Computed values

Ir$_{6}$RuZr in P4/mmm, #123 | PBEsol | V/N: 14.6 Å^3/atom
YRbS$_{2}$ in P6$_{3}$/mmc, #194, under biaxial strain of +1.5% in the (10$\bar{1}$0) plane | HSE06 | V/N: 27.9 Å^3/atom; vs measured: unstrained YRbS2 (R-3m): volume 26.95 Å³/atom (302 K, diffraction)
PtPdH$_{6}$ in R$\bar{3}$, #148, under biaxial strain of +0.8% in the (10$\bar{1}$0) plane | r2SCAN | V/N: 8.6 Å^3/atom
AlGa$_{3}$N$_{3}$As in Cm, #8 | LDA | V/N: 13.2 Å^3/atom
TiSnO4 in I-4m2 | LAK | V/N: 12.9 Å^3/atom
Fe$_{2}$Pt in Fm$\bar{3}$m, #225 | HSE06 | V/N: 17.2 Å^3/atom
La2PtNiB2N2 in P-4m2 | HISS+SOC | V/N: 13.5 Å^3/atom
SnCdPb$_{2}$Te$_{4}$ in R3m, #160, +2% [0001] uniaxial strain | SevenNet-l3i5 (machine-learned potential) | V/N: 33.3 Å^3/atom
Sn$_{2}$Pd$_{2}$Ba in C2/m, #12 | PBEsol | V/N: 24.5 Å^3/atom
Mn in R$\bar{3}$m, #166, under 10 GPa | r2SCAN | V/N: 10.1 Å^3/atom; vs measured: Mn (I-43m) at ambient pressure: volume 12.20 Å³/atom (diffraction)
Zn$_{6}$S$_{3}$Se$_{2}$Te in P3m1, #156 | r2SCAN | V/N: 22.1 Å^3/atom
Cd$_{2}$HgS$_{2}$Te in P3m1, #156 | r2SCAN | V/N: 28.6 Å^3/atom
CdAu2Al in Cm | PET-OMAD-S (machine-learned potential) | V/N: 17.4 Å^3/atom
B1 InN, -1% [111] uniaxial strain | TM | V/N: 12.6 Å^3/atom; vs measured: unstrained InN (P63mc): volume 15.39 Å³/atom (diffraction)
SnHgCu$_{2}$S$_{2}$Se$_{2}$ in Fmm2, #42 | PET-OMAD-S (machine-learned potential) | V/N: 22.4 Å^3/atom
InAl$_{2}$Y$_{6}$Li$_{3}$ in Immm, #71 | PBEsol | V/N: 24.0 Å^3/atom
HfLu$_{2}$N$_{3}$ in P$\bar{3}$m1, #164 | SevenNet-l3i5 (machine-learned potential) | V/N: 12.7 Å^3/atom
Tl2SiSe3 in P-1 | PBEsol | V/N: 27.9 Å^3/atom
Al$_{6}$Ga$_{3}$ZrHf$_{2}$ in Fmmm, #69, under biaxial strain of -0.8% in the (001) plane | PBEsol | V/N: 16.7 Å^3/atom
Mg$_{2}$SiGeBi$_{4}$ in I$\bar{4}$, #82 | r2SCAN | V/N: 33.8 Å^3/atom
α-GeTe, +0.5% [1$\bar{1}$00] uniaxial strain | PBEsol | V/N: 26.2 Å^3/atom; vs measured: unstrained GeTe (Fm-3m): volume 27.16 Å³/atom (diffraction)
Sn$_{4}$NiIr in R$\bar{3}$m, #166 | HSE06 | V/N: 20.6 Å^3/atom
W$_{2}$VNb in F$\bar{4}$3m, #216 | PBEsol | V/N: 15.4 Å^3/atom
Ni$_{2}$LaZnAs$_{2}$ in P$\bar{3}$m1, #164 | r2SCAN+rVV10 | V/N: 16.7 Å^3/atom
WMg$_{3}$N$_{3}$ in Cmcm, #63 | PBEsol | V/N: 11.4 Å^3/atom
Fe2SiGe in P4/mmm | vdW-DF2 | V/N: 12.2 Å^3/atom
BeHg$_{2}$SSe$_{2}$ in P3m1, #156 | r2SCAN+SOC | V/N: 23.8 Å^3/atom
Rh$_{5}$Mo$_{3}$ in Amm2, #38 | HSE06 | V/N: 14.0 Å^3/atom
wurtzite BeO, +2% [11$\bar{2}$0] uniaxial strain | Tersoff (force field) | V/N: 7.5 Å^3/atom; vs measured: unstrained BeO (P63mc): volume 6.90 Å³/atom (diffraction)
PdTi in P4/nmm, #129 | PBEsol+SOC | V/N: 15.3 Å^3/atom; vs measured: PdTi (Pm-3m): volume 16.08 Å³/atom (diffraction)
CuAgInPd in P4mm, #99 | optB88-vdW | V/N: 16.9 Å^3/atom
Pb$_{3}$ZnS$_{4}$ in C2/m, #12 | PBEsol | V/N: 23.3 Å^3/atom